Simulation summary

We ran r2SCAN+D4 on Ge6As2P6Se3 in P31m and found that its average volume per atom is 23.6 Å^3/atom.

When HgTe in Pnnm is calculated with r2SCAN+rVV10, the average volume per atom is 33.1 Å^3/atom. In experiments on HgTe (F-43m), the volume is 33.50 Å³/atom (diffraction).

We ran r2SCAN on Tm5Mg2S8 in Immm and found that its average volume per atom is 20.6 Å^3/atom.

We ran HSE06 on Cu3Sn2Ge3P6 in I-43m and found that its average volume per atom is 18.9 Å^3/atom.

We ran r2SCAN on NaCaTiTaO6 in P-1 and found that its average volume per atom is 11.4 Å^3/atom.

When TaSe2 in R-3m is calculated with optB86b-vdW, the average volume per atom is 22.3 Å^3/atom. In the lab, TaSe2 (P63/mmc) shows a volume of 21.75 Å³/atom (diffraction).

When HfRhSi in P-62m is calculated with PBEsol, the average volume per atom is 15.4 Å^3/atom.

When Zn4Zr3TiN8 in P3m1 is calculated with r2SCAN, the average volume per atom is 11.9 Å^3/atom.